DFT results

Within r²SCAN+rVV10, KSn3As3 (Pnma) is found to have an incompressibility of 23 GPa.
Hf2ZrN (Cmmm) was studied in r²SCAN, where its incompressibility equals 143 GPa.
Within GGA-PBEsol, Al2Ge2O7 (C2/c) is found to have an incompressibility of 109 GPa.
thulium indium carbide (Tm3InC) (Pm-3m) was studied in r²SCAN, where its incompressibility equals 92 GPa.
Sc3In2Se6 (C2/m) was studied in r²SCAN+rVV10, where its incompressibility equals 45 GPa.
TiNbB4 (Immm) was studied in r²SCAN, where its incompressibility equals 280 GPa.
Within r²SCAN, Sr2AlO4 (I4/mmm) is found to have an incompressibility of 126 GPa.
alpha-quartz germanium dioxide was studied in r²SCAN, where its incompressibility equals 41 GPa. Experimentally, GeO2 (P3121) has a bulk modulus of 39.1 GPa (quartz structure, isothermal, neutron diffraction compression).
Ba2SrCoV2F14 (C2/c) was studied in r²SCAN+U, where its incompressibility equals 64 GPa.
Within r²SCAN, Fe3RhAs8 (P2/m) is found to have an incompressibility of 130 GPa.
Within r²SCAN, Ti5Al2CN2 (R-3m) is found to have an incompressibility of 170 GPa.
magnesium scandium aluminum oxide (MgScAlO4) (P2_1/m) was studied in r²SCAN+rVV10, where its incompressibility equals 168 GPa. As measured, MgScAlO4 (rhombohedral YbFe2O4-type layered, R-3m) has a bulk modulus of 143 GPa (300 K, high-pressure synchrotron powder XRD).
Within r²SCAN, intermetallic LaPtAg (Cmcm) is found to have an incompressibility of 81 GPa.
magnesium tantalum oxide (Mg3Ta2O8) (I4_1/a) was studied in r²SCAN, where its incompressibility equals 119 GPa.
Within r²SCAN, TeSO5 (P-1) is found to have an incompressibility of 40 GPa.
intermetallic Sc5Bi2 (Pnma) was studied in GGA-PBEsol, where its incompressibility equals 61 GPa.
Within r²SCAN+rVV10, Sr2Mn2Sb2O (P6_3/mmc) is found to have an incompressibility of 53 GPa.
Within r²SCAN, Mg2ZnBN3 (P6_3/mmc) is found to have an incompressibility of 119 GPa.
Within r²SCAN, Ag2CdGeTe2S2 (C2) is found to have an incompressibility of 47 GPa.
Gd2Si2O7 (Pnma) was studied in r²SCAN, where its incompressibility equals 117 GPa.
Within r²SCAN, AgZnGaSe3 (Cc) is found to have an incompressibility of 59 GPa.
Within r²SCAN, ScIn2 (Cmmm) is found to have an incompressibility of 68 GPa.
Within r²SCAN, intermetallic VOs (Pm-3m) is found to have an incompressibility of 296 GPa.
calcium scandium telluride (CaSc2Te4) (P2/m) was studied in r²SCAN+rVV10, where its incompressibility equals 40 GPa.